DFT results

PBEsol gives ScFe₄Si₂ [P4₂/mnm] a lattice parameter a of 6.794 angstrom and a c-axis length of 3.704 angstrom. In experiments on ScFe4Si2 (P42/mnm), a = 6.947, c = 3.796 Å (ZrFe4Si2 type, X-ray diffraction).
r2SCAN gives Sb_Hf in HfNi₂Si₂ [I4/mmm] (site fraction 1/5) a lattice parameter a of 3.782 angstrom, a c-axis length of 9.558 angstrom, an average distance from the dopant site to its 16 nearest neighbors of 2.998 angstrom and a lattice volume change on a per-atom basis of 2.438 %.
r2SCAN predicts that Ca3Bi2Sb [P63/mcm] has a lattice parameter a of 8.369 angstrom, a c-axis length of 6.754 angstrom, a ρ of 5.350 g cm⁻³, an average nearest-neighbor distance of 3.232 angstrom and a minimum interatomic distance of 3.203 angstrom.
HSE06 gives W substituting for Si in MgCu2SiSe4 [Pmn21] (25% W) a lattice parameter a of 8.022 angstrom, a cell length b of 6.861 angstrom, a c-axis length of 6.569 angstrom, an average distance from the dopant site to its 4 nearest neighbors of 2.423 angstrom and a lattice volume change on a per-atom basis of 1.341 %.
r2SCAN predicts that Sr substituting for La in LaRhP [I41md] (1 in 10) has a lattice parameter a of 4.157 angstrom, a c-axis length of 14.29 angstrom, an average distance from the dopant site to its 12 nearest neighbors of 3.195 angstrom and a lattice volume change on a per-atom basis of 0.138 %.
r2SCAN predicts that Ta₃Ru₄Cu [Pmmm] has a lattice parameter a of 3.229 angstrom, a cell length b of 4.309 angstrom and a c-axis length of 8.632 angstrom.
r2SCAN gives RuRh3 [Pm-3m] a lattice parameter a of 3.794 angstrom, a ρ of 12.46 g cm⁻³, an average nearest-neighbor distance of 2.683 angstrom and a minimum interatomic distance of 2.683 angstrom.
r2SCAN gives Mn_V in V₂PdAuS₄ [P3̄m1] (site fraction 1/8) a lattice parameter a of 3.164 angstrom, a c-axis length of 15.00 angstrom, an average distance from the dopant site to its 6 nearest neighbors of 2.296 angstrom and a lattice volume change on a per-atom basis of -0.792 %.
r2SCAN gives Si substituting for Ti in gamma-TiAl [P4/mmm] (1 in 16) a lattice parameter a of 2.791 angstrom, a c-axis length of 4.094 angstrom, an average distance from the dopant site to its 12 nearest neighbors of 2.786 angstrom and a lattice volume change on a per-atom basis of -0.673 %.
r2SCAN predicts that Zn_Co (site 1 of 2) in Mn₄RuCo₃ [Pmmm] (site fraction 1/12) has a lattice parameter a of 2.885 angstrom, a cell length b of 4.130 angstrom, a c-axis length of 8.248 angstrom, an average distance from the dopant site to its 8 nearest neighbors of 2.573 angstrom and a lattice volume change on a per-atom basis of 2.247 %.
r2SCAN predicts that La substituting for Sr in SrZn2Al6 [P4/mmm] (1 in 4) has a lattice parameter a of 4.101 angstrom, a c-axis length of 9.818 angstrom, an average distance from the dopant site to its 16 nearest neighbors of 3.358 angstrom and a lattice volume change on a per-atom basis of -0.473 %.
PBEsol gives Nb₄V₃C₂N₅ [Imm2] a lattice parameter a of 3.024 angstrom, a cell length b of 4.300 angstrom and a c-axis length of 21.24 angstrom.
r2SCAN predicts that Ag_Pt (site 1 of 5) in NbPt₁₂Zn₃ [P4/mmm] (site fraction 1/24) has a lattice parameter a of 3.934 angstrom, a c-axis length of 15.55 angstrom, an average distance from the dopant site to its 12 nearest neighbors of 2.775 angstrom and a lattice volume change on a per-atom basis of 0.330 %.
HSE06 predicts that TeSO₄ [Cc] has a lattice parameter a of 7.831 angstrom, a cell length b of 12.45 angstrom and a c-axis length of 4.518 angstrom.
r2SCAN gives Ba_Sr in SrPtPd₂As [C2/m] (site fraction 1/6) a lattice parameter a of 8.478 angstrom, a cell length b of 8.479 angstrom, a c-axis length of 5.507 angstrom, an average distance from the dopant site to its 16 nearest neighbors of 3.391 angstrom and a lattice volume change on a per-atom basis of 1.062 %.
r2SCAN gives Nb_Mo (site 1 of 3) in TiMo₃Al₁₂ [Cm] (site fraction 1/6) a lattice parameter a of 16.51 angstrom, a cell length b of 3.634 angstrom, a c-axis length of 8.378 angstrom, an average distance from the dopant site to its 11 nearest neighbors of 2.806 angstrom and a lattice volume change on a per-atom basis of 0.704 %.
r2SCAN gives Cd5HgS3Se3 [P3m1] a lattice parameter a of 4.256 angstrom and a c-axis length of 20.80 angstrom.
r2SCAN predicts that Cl_Se (next to 3 Be and 1 Cd) in Be₂CdSe₃ [Fdd2] (site fraction 1/12) has a lattice parameter a of 8.053 angstrom, a cell length b of 23.31 angstrom, a c-axis length of 10.60 angstrom, an average distance from the dopant site to its 4 nearest neighbors of 2.639 angstrom and a lattice volume change on a per-atom basis of 0.897 %.
r2SCAN gives K_Sr in SrZnSb₂ [P4/nmm] (site fraction 1/8) a lattice parameter a of 4.381 angstrom, a c-axis length of 11.77 angstrom, an average distance from the dopant site to its 12 nearest neighbors of 3.606 angstrom and a lattice volume change on a per-atom basis of 0.875 %.
r2SCAN gives S_Sb (site 5 of 6) in InGaSb₂ [Pm] (site fraction 1/12) a lattice parameter a of 7.756 angstrom, a cell length b of 4.470 angstrom, a c-axis length of 10.94 angstrom, an average distance from the dopant site to its 4 nearest neighbors of 2.644 angstrom and a lattice volume change on a per-atom basis of -1.347 %.
r2SCAN predicts that Pb2ZnSnTe4 [P4/mmm] has a lattice parameter a of 4.503 angstrom, a c-axis length of 12.54 angstrom, a ρ of 7.245 g cm⁻³, an average nearest-neighbor distance of 3.028 angstrom and a mean interatomic distance between zinc and its 6 nearest neighbouring atoms of 3.089 angstrom.
r2SCAN predicts that P_Sb in SrYSb [I4/mmm] (10% P-doped) has a lattice parameter a of 4.802 angstrom, a c-axis length of 17.17 angstrom, an average distance from the dopant site to its 9 nearest neighbors of 3.277 angstrom and a lattice volume change on a per-atom basis of -1.799 %.
r2SCAN predicts that Mg_In in SrAu₂In [R3̄m] (site fraction 1/8) has a lattice parameter a of 4.749 angstrom, a c-axis length of 15.55 angstrom, an average distance from the dopant site to its 6 nearest neighbors of 2.756 angstrom and a lattice volume change on a per-atom basis of -0.207 %.
r2SCAN predicts that B substituting for C in TaMo3C2N2 [P-6m2] (1 in 8) has a lattice parameter a of 2.913 angstrom, a c-axis length of 11.40 angstrom, an average distance from the dopant site to its 6 nearest neighbors of 2.222 angstrom and a lattice volume change on a per-atom basis of 0.627 %.
HSE06 predicts that Ga₂S₂Te [Cc] has a lattice parameter a of 11.63 angstrom, a cell length b of 7.093 angstrom, a c-axis length of 7.492 angstrom, a ρ of 4.171 g cm⁻³, an average nearest-neighbor distance of 2.320 angstrom and an interaxial angle β in the conventional cell of 121.4 °.
HSE06 gives BaSrNCl [R3m] a lattice parameter a of 3.978 angstrom, a c-axis length of 22.13 angstrom, a ρ of 4.508 g cm⁻³, an average nearest-neighbor distance of 2.788 angstrom and a minimum interatomic distance of 2.672 angstrom.
r2SCAN gives Hf_Sn in rock-salt SnSe [Fm3̄m] (6.25% Hf-doped) a lattice parameter a of 6.008 angstrom, an average distance from the dopant site to its 6 nearest neighbors of 2.732 angstrom and a lattice volume change on a per-atom basis of -0.343 %.
r2SCAN predicts that Mg₃Ir₂Cu [Cmmm] has a lattice parameter a of 4.288 angstrom, a cell length b of 12.92 angstrom, a c-axis length of 3.197 angstrom, a ρ of 9.770 g cm⁻³, an average nearest-neighbor distance of 2.646 angstrom and a minimum interatomic distance of 2.614 angstrom.
r2SCAN gives Au₉CuIn₂ [P4/mmm] a lattice parameter a of 4.180 angstrom and a c-axis length of 12.12 angstrom.
r2SCAN predicts that Cd_Zn in BaLa₂ZnO₅ [I4/mcm] (site fraction 1/4) has a lattice parameter a of 6.914 angstrom, a c-axis length of 11.77 angstrom, an average distance from the dopant site to its 4 nearest neighbors of 2.108 angstrom and a lattice volume change on a per-atom basis of 1.829 %.
r2SCAN gives Li4Sr3Si2N6 [C2/m] a lattice parameter a of 6.118 angstrom, a cell length b of 9.647 angstrom and a c-axis length of 6.193 angstrom. In the lab, it shows a = 6.127 Å (single crystal, 200 K, single-crystal X-ray diffraction, on the paper's own axes).
r2SCAN gives anatase-type ZrO₂ [I4₁/amd] a lattice parameter a of 4.015 angstrom, a c-axis length of 10.71 angstrom, a ρ of 4.741 g cm⁻³, an average nearest-neighbor distance of 2.074 angstrom and a minimum interatomic distance of 2.074 angstrom. Experimentally, ZrO2 (monoclinic, P21/c) has a density of 5.73 g/cm³ (free from Hf).